crystal & symmetry & case & theory & remark & result & measured \\
\hline
Ta4AlC3 MAX phase & - & - & PET-OMat, harmonic, on a structure that the potential relaxed and DFT didn't & without LO-TO splitting & highest Γ-point phonon frequency 694 cm^-1 & highest zone-centre phonon = 685 cm⁻¹ (α, highest Raman-active mode, E1g, Raman spectroscopy) \\
KGaSnSe4 & I222, orthorhombic & - & HSE06, corrected for spin-orbit coupling & - & calculated band gap 2.78 eV & KGaSnSe4 (γ, cubic, Pa-3): band gap = 2.1 eV \\
zinc-blende GaAs & F-43m & - & DFT-r2SCAN & - & P-wave velocity 5.08 km/s; transverse elastic wave velocity 3.01 km/s; T_D 347 K & longitudinal speed of sound = 5150 m/s, transverse speed of sound = 3.35 km/s (300 K), Debye temperature = 344 K (zincblende, 300 K) \\
orthorhombic Ba2YCu3O7 & - & - & r²SCAN+U & the same as without the splitting, since it is a metal in r²SCAN+U & top Γ-point phonon frequency ν_max with the long-range dipole-dipole (LO-TO) correction 584 cm^-1 & - \\
Ni31Si12 & P321, trigonal & - & DFT (LDA) & - & net magnetic moment μ 0.00 μB per atom & - \\
NdAlO3 & R-3c, rhombohedral & - & DFT-HSE06 & - & a-axis lattice constant 5.328 Å; lattice parameter c 12.883 Å & a = 5.339, c = 12.999 Å (trigonal) \\
CaC2-type SrC2 & - & - & DFT-PBEsol & - & a-axis lattice constant 4.050 Å; lattice parameter c 6.744 Å & a = 4.11, c = 6.68 Å (tetragonal) \\
Sc5Pb3 & P63/mcm, hexagonal & - & revPBE & - & a-axis lattice constant 8.623 Å; lattice parameter c 6.252 Å & a = 8.467, c = 6.158 Å (diffraction) \\
L21 Ni2VGa & - & - & vdW-DF3-opt2 & - & net magnetic moment μ 0.00 μB per atom & - \\
spinel HgIn2S4 & - & - & PBE0 & - & a-axis lattice constant 10.918 Å & a = 10.812 Å \\
ReCl3 & R-3m, rhombohedral & - & r²SCAN+rVV10 & - & cohesion energy 3.90 eV atom⁻¹ & cohesive energy = 3.65 eV per atom (heats of formation) \\
KAg2PS4 & I-42m & - & PBE+D3 & - & calculated band gap 1.10 eV & band gap = 2.92 eV (powder, optical absorption edge) \\
orthorhombic perovskite BaZrS3 & - & - & optB88-vdW & - & E_form -2.03 eV atom⁻¹ & - \\
dolomite CaMg(CO3)2 & R-3 & - & LAK, Reuss's bound, as under hydrostatic pressure & - & bulk modulus K 100 GPa & bulk modulus = 94.9 GPa (dolomite, ordered, single crystal, ultrasonic) \\
sursassite (Mn2Al3Si3O11(OH)3) & - & - & DFT-r2SCAN & - & E_form -2.60 eV atom⁻¹ & - \\
rhombohedral B4C & - & - & optB88-vdW & - & bulk modulus K 225 GPa & bulk modulus = 255 GPa \\
tetragonal NaBH4 & P42/nmc, tetragonal & - & LAK & - & average volume per atom 8.8 Å^3/atom & - \\
Cs2CdGe3S8 & P212121, orthorhombic & - & r²SCAN+D4 & - & E_form -0.83 eV atom⁻¹ & - \\
lacunar spinel GaV4Se8 & F-43m & - & DFT-HSE06 & - & E_form -1.04 eV atom⁻¹ & - \\
SrAuSi3 & I4mm, tetragonal & - & optB86b-vdW & - & P-wave velocity 4.74 km/s; transverse elastic wave velocity 2.56 km/s; T_D 315 K & Debye temperature = 410 K (BaNiSn3 type, polycrystal, calorimetric, specific heat) \\
Zr5Pb3 & P63/mcm, hexagonal & - & rev-vdW-DF2 & - & average volume per atom 23.4 Å^3/atom & volume = 23.04 Å³/atom (diffraction) \\
CaZn2 & Imma, orthorhombic & - & OFR2 & - & shear modulus (isotropic average) 27.8 GPa; tensile modulus (isotropic) 71.0 GPa; ν_iso 0.275; elastic stiffness constant C11 120 GPa; elastic stiffness constant C12 17.1 GPa; elastic stiffness constant C13 40.8 GPa & - \\
defect chalcopyrite HgIn2Te4 & - & - & r²SCANh & - & a-axis lattice constant 6.344 Å; lattice parameter c 12.535 Å & a = 6.186, c = 12.37 Å (defect chalcopyrite, 298 K, structure assignment marked uncertain) \\
NH6AsO4 & I-42d & - & BEEF-vdW & - & E_form -0.81 eV atom⁻¹ & formation enthalpy = -1059.8 kJ/mol, or -0.91534 eV/atom (single crystal, 298.15 K) \\
chalcopyrite CuGaS2 & - & - & HSEsol & - & calculated min. direct gap 2.20 eV & band gap = 2.5 eV (77 K, direct, A transition, E parallel c, wavelength derivative reflectivity) \\
tetragonal CsPb2Br5 & - & - & MS2 & - & average volume per atom 35.0 Å^3/atom & - \\
MgSiO3 ilmenite & - & - & vdW-DF-cx & - & shear modulus (isotropic average) 124 GPa; tensile modulus (isotropic) 308 GPa; ν_iso 0.239; elastic stiffness constant C11 431 GPa; elastic stiffness constant C12 143 GPa; elastic stiffness constant C13 75.8 GPa & shear modulus = 132 GPa (ilmenite structure, 298 K, isotropic average), Poisson's ratio = 0.24 (akimotoite), C11 = 472 GPa (ilmenite structure, 298 K), C12 = 168 GPa (ilmenite structure, 298 K), C13 = 70 GPa (ilmenite, single crystal); MgSiO3 (phase not stated): Young's modulus = 90 GPa (ceramic) \\
TlHgCl3 & Pnma, orthorhombic & cell and ions relaxed in r2SCAN+rVV10 & r²SCANh & - & calculated band gap 3.42 eV & band gap = 2.74 eV (single crystal, 292 K, optical absorption edge) \\
Mo3Sb7 & Im-3m & - & revPBE & - & average volume per atom 22.9 Å^3/atom & - \\
rock-salt HfC & - & - & PET-OMat, Reuss's bound at 300 K, on a structure that the potential relaxed and DFT didn't & - & bulk modulus K 231 GPa & bulk modulus = 241 GPa (298 K) \\
Ag2MoO4 & Fd-3m & on the r2SCAN structure & r²SCANh & - & calculated min. direct gap 3.30 eV & optical gap = 3.38 eV (the highest of five samples, the lowest being 3.30 eV, at an unstated temperature, by diffuse reflectance, on a powder) \\
1T-VSe2 & P-3m1 & - & vdW-DF-cx & - & shear modulus (isotropic average) 31.7 GPa; tensile modulus (isotropic) 76.8 GPa; ν_iso 0.212; elastic stiffness constant C11 141 GPa; elastic stiffness constant C12 25.7 GPa; elastic stiffness constant C13 20.8 GPa & - \\